{"compound": "Ta2WCN2", "space_group": "P3m1", "method": "DFT (r2SCAN)", "volume per atom [Å3/atom]": 10.7}
{"compound": "praseodymium phosphide PrP", "space_group": "Fm-3m", "method": "r2SCAN+rVV10", "volume per atom [Å3/atom]": 26.3, "expt.": "volume = 25.86 Å³/atom (diffraction)"}
{"compound": "vanadium zinc boride VZnB", "space_group": "Cmcm", "method": "DFT (r2SCAN)", "volume per atom [Å3/atom]": 10.8}
{"compound": "SrIn3", "space_group": "P63/mmc", "method": "DFT (r2SCAN)", "volume per atom [Å3/atom]": 28.9}
{"compound": "CsTlCl2", "space_group": "Fm-3m", "method": "r2SCAN+rVV10", "volume per atom [Å3/atom]": 30.7}
{"compound": "sodium iodide NaI", "space_group": "P63/mmc", "method": "r2SCAN+rVV10", "volume per atom [Å3/atom]": 32.8, "expt.": "NaI (Fm-3m): volume = 33.90 Å³/atom (diffraction)"}
{"compound": "KSc2AsTe2", "space_group": "P-3m1", "method": "DFT (r2SCAN)", "volume per atom [Å3/atom]": 27.9}
{"compound": "BS", "space_group": "I4/m", "method": "r2SCAN+rVV10", "volume per atom [Å3/atom]": 13.5}
{"compound": "Pb3HfSiS7", "space_group": "P63", "method": "r2SCAN+rVV10", "volume per atom [Å3/atom]": 24.3}
{"compound": "Ca-Rh-Ag compound Ca2RhAg", "space_group": "Fm-3m", "method": "DFT (r2SCAN)", "volume per atom [Å3/atom]": 21.9}
{"compound": "calcium magnesium arsenide CaMg2As2", "space_group": "P-3m1", "method": "HSE06+D3", "volume per atom [Å3/atom]": 22.1, "expt.": "volume = 23.26 Å³/atom (diffraction)"}
{"compound": "NaVF3", "space_group": "Pnma", "method": "r2SCAN+U", "volume per atom [Å3/atom]": 12.2}
{"compound": "Li2Lu5H2Te6", "space_group": "P-3m1", "method": "DFT (r2SCAN)", "volume per atom [Å3/atom]": 22.8}
{"compound": "sodium nickel phosphide Na2NiP2", "space_group": "Cmcm", "method": "r2SCAN+rVV10", "volume per atom [Å3/atom]": 18.9}
{"compound": "K3RhH4F10", "space_group": "P-1", "method": "r2SCAN+rVV10", "volume per atom [Å3/atom]": 13.7}
{"compound": "Sr3SnTe4", "space_group": "Pm-3m", "method": "r2SCAN+rVV10", "volume per atom [Å3/atom]": 35.9}
{"compound": "Zr-Mo compound ZrMo3", "space_group": "Pm-3n", "method": "DFT (r2SCAN)", "volume per atom [Å3/atom]": 17.4}
{"compound": "LiBeH2(BH4)", "space_group": "C2", "method": "DFT (r2SCAN)", "volume per atom [Å3/atom]": 10.8}
{"compound": "CaRu2P2", "space_group": "I4/mmm", "method": "DFT (r2SCAN)", "volume per atom [Å3/atom]": 16.2}
{"compound": "lithium yttrium germanide Li4Y3Ge4", "space_group": "Immm", "method": "DFT (r2SCAN)", "volume per atom [Å3/atom]": 18.8}
{"compound": "lutetium rhodium palladium germanide LuRhPdGe2", "space_group": "I-4m2", "method": "DFT (r2SCAN)", "volume per atom [Å3/atom]": 17.3}
{"compound": "Cs2BIBr6", "space_group": "C2/c", "method": "r2SCAN+rVV10", "volume per atom [Å3/atom]": 35.0}
{"compound": "half-Heusler LiZnSb", "method": "DFT (r2SCAN)", "volume per atom [Å3/atom]": 20.4}
{"compound": "rock-salt CaTe", "space_group": "Fm-3m", "method": "r2SCAN+rVV10", "volume per atom [Å3/atom]": 32.0, "expt.": "volume = 31.93 Å³/atom (diffraction)"}
{"compound": "RaHCl", "space_group": "P4/nmm", "method": "DFT (LDA)", "volume per atom [Å3/atom]": 23.4}
{"compound": "sodium copper telluride NaCuTe2", "space_group": "I-4m2", "method": "r2SCAN+rVV10", "volume per atom [Å3/atom]": 26.5}
{"compound": "YSc2OsC4", "space_group": "Immm", "method": "BEEF-vdW", "volume per atom [Å3/atom]": 12.5}
{"compound": "rubidium beryllium phosphide RbBeP", "space_group": "P63/mmc", "method": "r2SCAN+rVV10", "volume per atom [Å3/atom]": 22.2}
{"compound": "Zr-Zn compound Zr2Zn", "space_group": "I4/mmm", "method": "DFT (r2SCAN)", "volume per atom [Å3/atom]": 20.4}
{"compound": "CsCl-type CsAu", "method": "hybrid DFT (HSE06)", "volume per atom [Å3/atom]": 42.0, "expt.": "volume = 38.60 Å³/atom (293 K, diffraction)"}
{"compound": "Rh-Cd-In compound Rh2CdIn", "space_group": "P4/mmm", "method": "DFT (r2SCAN)", "volume per atom [Å3/atom]": 16.3}
{"compound": "Tc-Os-Al compound TcOsAl2", "space_group": "P4/nmm", "method": "DFT (r2SCAN)", "volume per atom [Å3/atom]": 13.8}